PBEsol gives monoclinic Ti3WO8 (P2/m, no. 10) (+0.75% [010]/[001] shear strain) (remark: doubtful) a density of states within about 0.4 eV of the Fermi level of 0.401 states/eV per atom. PBEsol predicts that cubic scandium oxide (Sc2O3) (Ia-3, no. 206) (in the unit cell of Lu2O3) has a lowest optical phonon at the zone centre (negative if imaginary) of 98.75 cm⁻¹. PBE gives cubic SnHfSr2O6 (Fm-3m, no. 225) a mean electron effective mass of 0.35 m_e. PBE predicts that Ti8BiO7 (Cmmm) has a longest distance from Ti to its first shell of neighbours of 2.091 Å. PBE predicts that Ge2BiSb3Se8 (C222) has a formation energy of -0.17 eV/atom. PBEsol predicts that LaYO3 (P-3m1) (-0.5% biaxial strain in the (10-10) plane) has a lattice constant c of 11.77 Å, a density of 6.288 g/cm³, a mean distance to the nearest neighbour of 2.326 Å, a shortest distance from Y to its first shell of neighbours of 2.234 Å, a longest distance from Y to its first shell of neighbours of 2.249 Å and a strain normal to the (10-10) plane of 0.660 %. PBE predicts that cubic NiHfSi (F-43m, no. 216) (-2.25% biaxial (001) strain at constant perpendicular cell length) has a lowest optical phonon at the zone centre (negative if imaginary) of 251.0 cm⁻¹. PBEsol predicts that monoclinic Co2NiTiSi2 (P21/c, no. 14) has a lattice constant a of 7.173 Å, a lattice constant b of 6.763 Å, a lattice constant c of 5.843 Å, a density of 6.576 g/cm³, a mean distance to the nearest neighbour of 2.298 Å and a β of the conventional cell of 90.20 °. PBE predicts that simple cubic antimony has a density of 6.768 g/cm³, a mean distance to the nearest neighbour of 3.103 Å, a lattice constant a of 3.103 Å and a mean distance from the Sb site to its 6 nearest neighbours of 3.103 Å. When it is measured, a = 3.16 Å (diffraction). When Sb (R-3m) is measured, the density is 6.62 g/cm³ (as-cast). PBE gives CsCl-type CoTi (remark: doubtful) a density of states within about 0.2 eV of the Fermi level of 1.433 states/eV per atom and a mean Fermi velocity of 3.091 10⁵ m/s. PET-MAD-S 1.6 (machine-learned potential) predicts that orthorhombic In2Ag3Au3 (Pmm2, no. 25) has a formation energy of -0.02 eV/atom. CHGNet 0.3.0 (machine-learned potential) predicts that a free-standing 2D crystal of In3Se2S (+0.5% in-plane biaxial strain) has an energy relative to the unstrained cell of 0.175 meV/atom and a mean in-plane stress, positive in tension of 0.150 N/m.